* MgNbN2 (No. 166): TM mean density of states in a window of roughly ±0.4 eV centred on EF 0.343 states/eV per atom
* Ag2CuAl9 (No. 164): HSE12s (remark: doubtful) mean density of states in a window of roughly ±0.4 eV centred on EF 0.269 states/eV per atom
* Pt2AgGa (No. 123): WC mean density of states in a window of roughly ±0.4 eV centred on EF 0.253 states/eV per atom
* Zr2FeRh (No. 65): HSE06 mean density of states in a window of roughly ±0.4 eV centred on EF 0.552 states/eV per atom, electron spin polarization in an energy window around EF 10.83 %, maximum local spin moment 2.798 Bohr magnetons
* Ta2NbRh9 (No. 164): r2SCAN+rVV10 mean density of states in a window of roughly ±0.4 eV centred on EF 0.544 states/eV per atom
* ZnV2O4 (Fd-3m): PBEsol+SOC (remark: not the ground state) mean density of states in a window of roughly ±0.4 eV centred on EF 0.652 states/eV per atom, maximum local spin moment 1.749 Bohr magnetons, largest absolute orbital contribution to an atom's magnetic moment 0.038 Bohr magnetons [measured: ordered moment = 0.65 μB (for V, in the slightly tetragonal phase below 51 K, at 1.8 K, by neutron diffraction, on a powder)]
* Co2RhNi3Zn6 (Immm): PBEsol mean density of states in a window of roughly ±0.4 eV centred on EF 0.725 states/eV per atom
* BaPtSi3 (No. 107): PBEsol mean density of states in a window of roughly ±0.4 eV centred on EF 0.323 states/eV per atom, highest Γ-point phonon frequency of the simulation cell 351.8 1/cm
* AuGeSb (No. 198), on the lattice of AuSnSb: OFR2 mean density of states in a window of roughly ±0.4 eV centred on EF 0.460 states/eV per atom
* Hf4GaSi (I422): BEEF-vdW mean density of states in a window of roughly ±0.4 eV centred on EF 0.818 states/eV per atom
* Mg2TaAlB8 (No. 191): r2SCAN+SOC mean density of states in a window of roughly ±0.4 eV centred on EF 0.143 states/eV per atom
* YIn3Sc4Te4 (I4mm): r2SCAN+rVV10 mean density of states in a window of roughly ±0.4 eV centred on EF 0.816 states/eV per atom